Simulation summary

Cd2TiSnO6 (R3) (+2% biaxial strain in the (0001) plane) was studied in DFT-PBEsol, where its strain energy per atom equals 8.981 meV per atom and its average in-plane normal stress (+ tensile, − compressive) equals 5.968 GPa.
Within SevenNet-l3i5 (machine-learned potential), Pb<sub>2</sub>TiRuO<sub>6</sub> (I4/m, #87) is found to have a volume per atom of 12.6 Å3/atom.
When MoSSe (Janus 1H monolayer, P3m1) is measured, the optical gap is 1.75 eV (monolayer, 77 K, photoluminescence). MoSSe (P-6m2, #187) (-2.25% biaxial strain in the (0001) plane) was studied in GW (G0W0 from PBE), where its calculated energy gap equals 1.22 eV.
Within DFT-PBE, HfWSi<sub>4</sub> (P2/c, #13) is found to have a formation energy per atom of -0.35 eV/atom.
Ca<sub>2</sub>PbSnO<sub>6</sub> (P4/mmm, #123) was studied in DFT-PBEsol, where its volume per atom equals 13.9 Å3/atom.
Within DFT-PBEsol, O2-lithium cobalt dioxide (P6₃mc, No. 186) (ε_biax = -2.25% in the (0001) plane, all other strains zero) is found to have an average nearest-neighbor distance of 1.921 Å, a shortest Co–neighbor distance in the first coordination shell of 1.889 Å and a maximum distance from Co to its first-shell neighbors of 1.889 Å.
Within SevenNet-l3i5 (machine-learned potential), TiAlO₃ (R3c, #161) is found to have a volume per atom of 9.7 Å3/atom.
InGa<sub>2</sub>AlO<sub>6</sub> (R3, #146) (+1.5% biaxial strain in the (0001) plane) was studied in r2SCAN+D3(BJ), where its calculated lowest direct bandgap equals 2.930 eV.
Within DFT-PBE, CsCl-type RuTi (remark: without LO-TO splitting) is found to have a top zone-centre optical mode of 222 1/cm.
Within PW91, double perovskite Cs₂NaBiI₆ (ε_biax = +1.5% in the (111) plane, all other strains zero) is found to have a calculated energy gap of 2.10 eV.
Within DFT-PBE, Sn<sub>2</sub>Si<sub>3</sub>Ge<sub>5</sub> (R3m, #160) is found to have a lattice constant a of 4.136 Å, a c-axis lattice parameter of 50.74 Å, a mass per unit volume of 4.537 g/cm³, an average nearest-neighbor distance of 2.475 Å, a shortest Sn–neighbor distance in the first coordination shell of 2.599 Å and a maximum distance from Sn to its first-shell neighbors of 2.680 Å.
In<sub>4</sub>PAs<sub>3</sub> (P3m1, #156) was studied in DFT-PBE (remark: doubtful), where its elastic stiffness constant C<sub>44</sub> equals 20.82 GPa, its Poisson's ratio (Voigt–Reuss–Hill average) equals 0.305, its hardness (Vickers, empirical estimate) equals 3.427 GPa, its isotropic aggregate V<sub>P</sub> equals 3.963 km s⁻¹, its transverse elastic wave velocity in the polycrystal equals 2.100 km s⁻¹ and its Debye temperature from elastic wave velocities equals 227.9 K.